Simulation summary

| Crystal | Symmetry | Case | experiment | Functional | Result |
|---|---|---|---|---|---|
| (ClO2)BF4 | Cc | - | volume = 14.11 Å³/atom (diffraction) | r²SCAN+D4 | atomic volume 12.8 Å³ per atom |
| KGeBrF₂ | Pnma | - | - | r²SCAN+rVV10 | enthalpy of formation -2.13 eV atom⁻¹ |
| CsPdTlAs₂ | Cmcm | start: r²SCAN | - | G₀W₀@r²SCAN | lowest direct QP gap from one-shot GW starting from r2SCAN 1.14 eV; lowest direct bandgap relative to the fundamental bandgap (one-shot GW from r2SCAN) 0.17 eV |
| Ti₃As | Pm-3n | - | - | r2SCAN | atomic volume 15.9 Å³ per atom |